compound; space group; case; theory; remark; calculated VBM–CBM gap [eV]; measured
C₄Fe₃Ru; R3, No. 146; under biaxial strain of -2.25% in the (112̄0) plane; GLLB-SC; doubtful: the k-points may have missed a band edge, or a crossing of bands; 0.5; -
CdLi₂Se₄Sn; I4̄2m, No. 121; -; PBE+D3(BJ); -; 1.3; CdLi2Se4Sn (Pna21): band gap = 2.2 eV (powder, diffuse reflectance)
Ga2O3; R-3; +2.4% uniaxial strain along [0001], other dimensions held; GGA-PBEsol; -; 2.5; unstrained Ga2O3 (β, C2/m): band gap = 4.8 eV (298 K)
cubic perovskite O₃PbZr; -; under 2 GPa; HSE06@PBE; -; 3.5; -
cubic GaP; -; -; HSE06+D3(BJ); -; 2.3; band gap = 2.35 eV
cubic perovskite RbZnF3; Pm-3m; +2% biaxial strain in the (110) plane, other dimensions held; HSE06@PBE; -; 6.1; -
AsNi₆P₃Sc; P6̄m2, No. 187; -1.2% axial strain in the [0001] direction; GGA-PBEsol; -; 0.0; -
HfMo₂N₃; P6₃/mmc, No. 194; under biaxial strain of +1% in the (112̄0) plane; r²SCAN; -; 0.0; -
AgBiCl₄; -; 2D sheet, uniaxial strain of +4% parallel to the shortest primitive vector; PBE+D3; -; 1.5; -
Pb₂SSe; R3̄m, No. 166; -; r²SCAN; -; 0.7; PbS0.5Se0.5 (alloy, Fm-3m): band gap = 0.33 eV (300 K)
O₄TiV; I4̄m2, No. 119; under biaxial strain of +3.6% in the (001) plane, other dimensions fixed; DFT-LDA; -; 0.0; -
marcasite-type RuAs2; Pnnm; +1.5% uniaxial strain along [010], other dimensions held; HSE06@PBE; doubtful: the k-points may have missed a band edge, or a crossing of bands; 1.1; unstrained RuAs2 (Pnnm): optical gap = 0.8 eV (powder, 295 K, approximate, diffuse reflectance)
Ru4GeSi3; R3; +1.5% biaxial strain in the (11-20) plane; HSEsol; doubtful: the step to a band edge, which was taken from another method's bands, may not hold here; 0.6; -
Ge₂SiSn; C2/m, No. 12; under biaxial strain of +2% in the (001) plane; PW91; -; 0.0; -
Sn₂TiZr; Pmn2₁, No. 31; under biaxial strain of -2.25% in the (010) plane, other dimensions fixed; DFT-LDA; -; 0.0; -
HfTiO4; Cmmm; -; HSE; -; 3.7; HfTiO4 (orthorhombic, Pbcn): optical gap = 3.42 eV (film, annealed, indirect allowed transition, XPS Hf:Ti 0.38:0.62, optical absorption)
MnNi; P4/mmm, No. 123; +1.5% axial strain along [001] at fixed cross-section; GGA-PBEsol; -; 0.0; unstrained MnNi (L1_0, P4/mmm): band gap = 0 eV (a metal, no gap)
wurtzite SZn; P6₃mc, No. 186; -; PBE0; -; 3.8; band gap = 3.91 eV (2H, 2 K, gap at Gamma)
4H-Se₂Sn; -; -; HSE; -; 0.7; Se2Sn (phase not stated): band gap = 1.0 eV (indirect, bulk)
LaO₃Y; P3m1, No. 156; under biaxial strain of -3.6% in the (112̄0) plane; r²SCAN; -; 4.4; -
Hf₂O₈TiZr; P4̄2m, No. 111; +1.5% axial strain in the [100] direction; PBEsol0; -; 5.8; -
Hg₂O₄S; P2/c, No. 13; under biaxial strain of -3% in the (001) plane, other dimensions fixed; r²SCAN+D3(BJ); -; 2.5; -
CN₃Nb₂Ta₂; P4/mmm, No. 123; under 2 GPa; GGA-PBE; -; 0.0; -
α-quartz SiO2; P3221; -0.75% biaxial strain in the (11-20) plane; HSE03; -; 7.5; unstrained SiO2 (quartz, P3121): band gap = 9.0 eV (approximate)